First-principles data

Within r²SCAN, a cubic HfWTc$_{2}$(331) slab [No. 225] is found to have a surface energy per unit area of 3.16 J m-2.
Within r²SCAN, monoclinic SrMgF$_{4}$ (strontium magnesium fluoride) [No. 15] is found to have a calculated band gap of 7.47 eV.
Within r2SCAN+U, FeTiO3 [Cc] is found to have a rigidity modulus of 72 GPa and a modulus of elasticity of 190 GPa.
The (11-20) surface of ThMnCo4 [P-6m2] was studied in r²SCAN, where its work function φ equals 3.87 eV.
The (110) surface of K2TeS4 [C2/m] was studied in r2SCAN+rVV10, where its IP equals 3.92 eV.
Within r²SCAN, a tetragonal CoGa$_{3}$(212) slab [No. 136] (spin polarization neglected) is found to have a surface energy per unit area of 1.19 J m-2.
Within r2SCAN+rVV10, orthorhombic In$_{2}$S$_{3}$ (indium sulphide) [No. 44] is found to have a formation enthalpy of -0.70 eV atom⁻¹. Measurements on In2S3 (SOL-A) find a formation enthalpy of -85 kcal/mol (298 K).
triclinic MnF$_{6}$ [No. 2] was studied in r2SCAN+U, where its density equals 3.30 g/cm3 and its energy above the convex hull of competing phases equals 157 meV per atom.
Within r²SCAN, the (30-31) surface of Co3Ni [P63/mmc] is found to have a work function φ of 4.75 eV.
Within r²SCAN, the (01-11) surface of Zr2N2S [P-3m1] is found to have an IP of 5.31 eV.
tetragonal ordered CdTe$_{0.5}$Se$_{0.25}$S$_{0.25}$ [No. 121] was studied in r²SCAN, where its formation enthalpy equals -0.65 eV atom⁻¹.
monoclinic Na$_{6}$TeO$_{6}$ (sodium orthotellurate) [No. 14] was studied in derived from diffusion Monte Carlo on cohesion (with LDA's fixed nodes) and from the RPA on formation and cohesion (on r2SCAN's orbitals), where its RPA underbinding in the cohesive energy equals 0.05 eV atom⁻¹.
monoclinic Ga$_{2}$Si$_{2}$O$_{7}$ [No. 14] was studied in HSE06, where its calculated minimum direct band gap equals 5.84 eV, its bandgap calculated with spin–orbit coupling (SOC) equals 5.81 eV, its density equals 4.207 g/cm3 and its energy above the convex hull of competing phases equals 41 meV per atom.
Within r²SCAN, YCr2B6 [Immm] (no spin) is found to have a density of 5.23 g/cm3, a cohesive energy per atom of 5.91 eV atom⁻¹ and a N(E$_{F}$) of 0.438 per eV per atom.
Within r²SCAN, orthorhombic K$_{2}$PbF$_{4}$ [No. 55] is found to have a calculated band gap of 4.22 eV.
Within AFQMC on cohesion (against r2SCAN+rVV10), LiSiBO4 [I-4] is found to have a cohesive energy correction ΔE$_{coh}$ from AFQMC of -0.08 eV atom⁻¹.
cubic LaCuO$_{3}$ was studied in r2SCAN+U, where its density equals 7.32 g/cm3 and its energy above the convex hull of competing phases equals 37 meV per atom.
Within r²SCAN, Ti3SnO [Pm-3m] is found to have a site magnetic moment (max.) of 0.64 Bohr magnetons, a volume magnetization μ$_{0M}$ of 0.52 T, a magnitude of the spin polarisation P at the Fermi energy of 9 % and an E(lowest non-FM order) − E(FM) of 10 meV per magnetic atom.
tetragonal K$_{2}$MgSiSe$_{4}$ [No. 121] was studied in HSEsol, where its magnetic moment equals 0.00 μB per atom.
Cd2Sn2As3P [C2] was studied in HSE06, where its calculated band gap equals 0.51 eV.
tetragonal ordered AlSb$_{0.5}$As$_{0.5}$ [No. 122] was studied in r2SCAN+rVV10, where its formation enthalpy equals -0.40 eV atom⁻¹.
Within HSE06+D3, CrO(PO4) [Pnma] is found to have a site magnetic moment (max.) of 0.80 Bohr magnetons, a volume magnetization μ$_{0M}$ of 0.00 T and an E(lowest non-FM order) − E(FM) of -5 meV per magnetic atom.
tetragonal Ca$_{2}$ZnN$_{2}$ [No. 139] was studied in r²SCAN, where its cell volume per atom equals 15.9 Å³/atom. When it is measured, the volume is 16.26 Å³/atom (diffraction).
CsCl-type ruthenium aluminide was studied in r²SCAN, where its density equals 8.02 g/cm3, its energy above the convex hull of competing phases equals -74 meV per atom, its cohesive energy per atom equals 5.66 eV atom⁻¹ and its N(E$_{F}$) equals 0.77 per eV per atom. In the lab, it shows a density of 7.87 g/cm³ (CsCl type (B2), theoretical density).
Within r²SCAN, the (211) surface of cubic PbTiO3 [Pm-3m] is found to have a surface energy per unit area of 0.85 J m-2.
tetragonal BeZnGe$_{2}$As$_{4}$ [No. 82] was studied in DD-RSH-CAM with spin-orbit coupling, where its calculated DD-RSH-CAM minimum direct gap minus fundamental gap equals 0.31 eV.
Within r2SCAN+U, ilmenite-type NiMnO$_{3}$ is found to have a rigidity modulus of 109 GPa and a modulus of elasticity of 277 GPa.
Within r²SCAN, tetragonal MgMn$_{2}$S$_{4}$ [No. 141] is found to have a magnetic moment of 0.00 μB per atom.
Within r²SCAN, orthorhombic DyNiGe [No. 62] is found to have a formation enthalpy of -0.85 eV atom⁻¹.
orthorhombic ordered HgTe$_{0.75}$Se$_{0.25}$ [No. 31] was studied in r2SCAN+rVV10, where its density equals 7.89 g/cm3, its energy above the convex hull of competing phases equals 16 meV per atom, its cohesive energy per atom equals 1.82 eV atom⁻¹ and its N(E$_{F}$) equals 0.00 per eV per atom.
Within r²SCAN, a rhombohedral Th$_{2}$C(0001) slab [No. 166] is found to have a surface energy per unit area of 0.73 J m-2.
orthorhombic ClF$_{5}$ (chlorine pentafluoride) [No. 36] was studied in diffusion Monte Carlo on cohesion (with LDA's fixed nodes), where its DMC cohesive energy equals 1.33 eV atom⁻¹.